Computed values

- ordered GaTe₀.₂₅Se₀.₇₅ (Cm), +2.4% strain along the [010] axis, no transverse cell relaxation: vdW-DF-C09 theoretical band gap 0.58 eV
- monoclinic CoGe (C2/m): DFT (PBEsol) density of states within about 0.2 eV of the Fermi level 0.571 states/eV per atom
- CuCoCl3I (P1): optB88-vdW net moment 0.66 μB/atom
- Ni₄W (I4/m): DFT (PBEsol) density of states within about 0.2 eV of the Fermi level 0.927 states/eV per atom, shear modulus (Hill average) 109.3 GPa, Young's modulus (Hill average) 288.4 GPa, elastic constant C11 376.1 GPa, elastic constant C12 195.3 GPa, elastic constant C13 223.5 GPa; vs measured: Ni4W (alloy, Fm-3m): Young's modulus = 253 GPa (film, nanoindentation)
- hexagonal Mn3Sn (P63/mmc): HSE03 volume 18.4 Å³/atom; vs measured: volume = 15.77 Å³/atom (diffraction)
- Be4Zn2Se5Te (P3m1): PBEsol0 theoretical band gap 3.48 eV
- Sr4WSnO8 (P4/mmm), +1.5% uniaxial strain along [100]: DFT (PBEsol) volume 14.5 Å³/atom
- Cu2ZnGeSe4 (Ama2): DFT (r2SCAN) energy relative to the I-42m order 0.583 meV/atom
- Al₃Rh₂W (P4/mmm): hybrid DFT (HSE06) density of states within about 0.2 eV of the Fermi level 0.342 states/eV per atom
- Cd₂Mg₂TeSe₃ (Cm): r2SCAN+D3(BJ)-ATM (remark: doubtful: it includes the strain energy of another functional's geometry) energy of formation -1.01 eV/atom
- TiSi₄C₅ (R3m): mBJ theoretical smallest direct gap 1.543 eV
- VLuPO (Pmma), (100) biaxial strain, ε = +1%: HSEsol net moment 0.00 μB/atom
- HfTa3V4 (P4/mmm), on the lattice of HfTa3Mo4: DFT (PBEsol) theoretical band gap 0.00 eV
- InCd₂NaS₄ (I-42m): PET-MAD-S 1.6+D3(BJ) (machine-learned potential) energy of formation -0.99 eV/atom
- MgSiN2 (P-6m2): DFT-LDA energy of formation 0.05 eV/atom
- WPd2Pt (I4/mmm), +4.5% biaxial strain in the (001) plane: MS-B86bl density of states within about 0.2 eV of the Fermi level 0.751 states/eV per atom, mean Fermi velocity 3.744 10⁵ m/s